Within HSEsol, Ta4AlC3 MAX phase is found to have a unit-cell edge length a of 3.103 Å and a cell length c of 23.988 Å. Experiment gives it a = 3.1, c = 24.1 Å (α). ulexite (NaCaB5O6(OH)6·5H2O) was studied in B3LYP, where its computed bandgap equals 7.04 eV. Bi4Ge3O12 [I-43d, no. 220] (on the r2SCAN structure) was studied in r2SCAN with independent particles and HSE06's gap, where absorption reaches 1 per μm, where its computed optical band gap energy equals 4.99 eV. Experimentally, it has a band gap of 4.1 eV (eulytite, 298 K, approximate value). corundum-type V2O3 was studied in HSEsol, where its elastic stiffness coefficient c33 equals 373 GPa, its elastic stiffness coefficient c44 equals 107 GPa and its elastic stiffness coefficient c66 equals 102 GPa. As measured, it has a C33 of 332 GPa (trigonal, single crystal, 293 K, ultrasonic) and a C44 of 80 GPa (high-temperature metallic phase, 273 K). Within HSEsol, Sr5Nb4O15 [P-3c1, no. 165] is found to have a unit-cell edge length a of 5.610 Å and a cell length c of 22.732 Å. Experimentally, it has a = 5.666, c = 22.968 Å (293 K, diffraction). Within r2SCAN+D4, langasite-type Sr3Ga3TaSi2O14 is found to have a mean atomic volume of 13.1 A^3/atom. Experimentally, Sr3Ga3TaSi2O14 (P321) has a volume of 13.15 Å³/atom (diffraction). perovskite KMgF3 [Pm-3m, no. 221] was studied in r2SCAN0, where its bulk elastic modulus equals 82 GPa. Experiment gives it a bulk modulus of 75.1 GPa (adiabatic). Within PBE0, 1T-CrTe2 is found to have a spin magnetic moment μS on the chromium atom of 3.26 Bohr magnetons. HfMo2 [Fd-3m] was studied in HSEsol, where its E_form equals -0.15 eV atom⁻¹. As measured, HfMo2 (Fd-3m) has a formation enthalpy of -19.2 kJ/mol (powder, high-temperature direct synthesis calorimetry). Within vdW-DF2, chalcopyrite CuAlS2 [I-42d] is found to have a rigidity modulus μ of the isotropic aggregate of 33.1 GPa, a Young's modulus (isotropic average) of 85.0 GPa, an isotropic Poisson's ratio of 0.284, an elastic stiffness coefficient c11 of 91.9 GPa, an elastic stiffness coefficient c12 of 49.4 GPa and an elastic stiffness coefficient c13 of 53.1 GPa. L21 Ru2TiSn was studied in PBE+D3, where its computed bandgap equals 0.00 eV. wolframite-type MgWO4 [P2/c, no. 13] was studied in PBE0 (remark: of the electrons alone, at long wavelengths), where its refractive index (RI) equals 1.97 and its n_max − n_min equals 0.179. As measured, it has a refractive index of 2.167 (at 1064 nm, greatest principal value, prisms). scheelite-type SrWO4 was studied in optB88-vdW, where its mean atomic volume equals 14.8 A^3/atom. cubic CsPbCl3 [Pm-3m] was studied in rVV10, where its rigidity modulus μ of the isotropic aggregate equals 9.84 GPa, its Young's modulus (isotropic average) equals 26.2 GPa, its isotropic Poisson's ratio equals 0.329, its elastic stiffness coefficient c11 equals 59.8 GPa, its elastic stiffness coefficient c12 equals 8.3 GPa and its elastic stiffness coefficient c13 equals 8.3 GPa. Experimentally, it has a shear modulus of 5.67 GPa (cubic perovskite, single crystal, 323 K, isotropic Hill average from single-crystal elastic constants, ultrasonic pulse) and a Poisson's ratio of 0.373 (cubic perovskite, 323 K, Hill average of single-crystal constants, pulse ultrasonic elastic constants). monoclinic CuF2 was studied in DFT (LDA), where its E_form equals -1.64 eV atom⁻¹. Measurements on CuF2 (P21/c) find a formation enthalpy of -542.7 kJ/mol (298 K). Within BEEF-vdW, L10 FePt [P4/mmm, no. 123] is found to have a unit-cell edge length a of 2.754 Å and a cell length c of 3.776 Å. Experimentally, it has a = 2.719, c = 3.722 Å (CuAu type (L1_0), primitive tetragonal cell, c/a = 1.369). Within r2SCANh, Li2ZnGe [F-43m] is found to have a computed smallest direct band-gap energy Eg,dir of 1.45 eV. Within BEEF-vdW, K2AgVS4 [Fddd, no. 70] is found to have an E_form of -1.00 eV atom⁻¹. Within PBE0, InF3 [R-3c, no. 167] (on the r2SCAN structure) is found to have a computed bandgap of 7.21 eV. In experiments on it, the band gap is 8.2 eV. Within RPBE, Ca12Al14O33 [I-4, no. 82] is found to have an E_form of -2.87 eV atom⁻¹. As measured, Ca12Al14O33 (I-43d) has a formation enthalpy of -19414 kJ/mol, or -3.4104 eV/atom (298 K). Within optB86b-vdW, orthorhombic EuMnO3 is found to have a net magnetic moment μ of 0.63 μ_B/atom. PrFe4P12 [Im-3] was studied in revPBE, where its elastic stiffness coefficient c33 equals 310 GPa, its elastic stiffness coefficient c44 equals 111 GPa and its elastic stiffness coefficient c66 equals 111 GPa. Within DFT-HSE06, delta-Er2S3 [P21/m] (on the r2SCAN structure) (remark: 4f levels left out) is found to have a computed bandgap of 2.30 eV. In the lab, it shows a band gap of 2.58 eV (monoclinic, single crystal). Within DFT-r2SCAN, NbBr5 [P-1, no. 2] is found to have a unit-cell edge length a of 6.710 Å, a unit-cell edge length b of 7.284 Å, a cell length c of 9.844 Å and a unit-cell parameter γ of 116.12 °.